Simulation summary

HSE06@PBE predicts that NNa2O6P in Pm has a calculated energy gap of 5.20 eV.
rev-vdW-DF2 gives Ge2As2Te5 in P-3m1 (+0.8% biaxial strain in the (0001) plane) (remark: doubtful: the gap is so narrow that the bands may be inverted) an electron band mass of 0.06 m0.
MACE-MPA-0 (machine-learned potential) predicts that Ge4SiTa3 in P-43m has a lowest optical-branch frequency at the BZ center (negative for an imaginary mode) of -66.54 1/cm.
rVV10 gives Ge2SSe in Pm (under biaxial strain of +2% in the (001) plane) a calculated energy gap of 1.12 eV. Measurements on unstrained Ge2SSe (alloy, Pnma) find a band gap of 1.38 eV (polarised absorption and photoreflectance).
PBE gives Cd2Mg2Se3Te in P3m1 (under biaxial strain of +3.6% in the (0001) plane) (remark: without LO-TO splitting) a highest Γ-point phonon frequency of 284 1/cm.
PET-OMAD-S (machine-learned potential) predicts that rock-salt tin telluride in Fm-3m has a Hill shear modulus of 21.67 GPa, a Young's modulus (Voigt–Reuss–Hill average) of 55.73 GPa, a Poisson's ratio (Hill) of 0.286, a polycrystalline longitudinal sound velocity of 3.309 km s⁻¹, a shear sound speed (polycrystalline) of 1.811 km s⁻¹ and a Θ_D (elastic) of 191.5 K. Experimentally, it has a shear modulus of 20.8 GPa (isotropic average of measured elastic constants), a Young's modulus of 51.2 GPa (ultrasonic pulse echo), a Poisson's ratio of 0.3 (ultrasonic pulse echo), a longitudinal speed of sound of 3250 m/s (ultrasonic pulse echo), a transverse speed of sound of 1750 m/s (ultrasonic pulse echo) and a Debye temperature of 175 K (cubic NaCl, calorimetric, 3-D Debye fit to heat capacity, 50 K to room temperature).
LDA predicts that Ba2BiO6Ta in P4/mmm (at 4 GPa) has a N(E) within ~0.2 eV of E_F of 0.112 states/eV per atom.
PBE predicts that CaCd2Sb2 in P-3m1 (constrained to the CaMn2Sb2 lattice) has a mean nearest-neighbour distance of 2.860 Å and a Cd-site bond length averaged over the 7 nearest neighbours of 2.977 Å.
LAK predicts that AlBi2FeO6 in R3 (remark: not the ground state) has an electron band mass of 2.46 m0.
PET-OMat-S (machine-learned potential) predicts that HfZrN2 in P-6m2 has an average volume per atom of 11.9 Å³/atom.
r2SCAN+D3(BJ) predicts that In4TeSe2S in P3m1 has a hole effective mass m_h* harmonically averaged over directions of 0.203 m0.
GFN1-xTB (tight binding) predicts that Mo3S8W in P-6m2 (under biaxial strain of +0.5% in the (0001) plane) (remark: doubtful: it relaxed to a cell whose proportions differ from the given one's by over 8%) has an average volume per atom of 17.7 Å³/atom.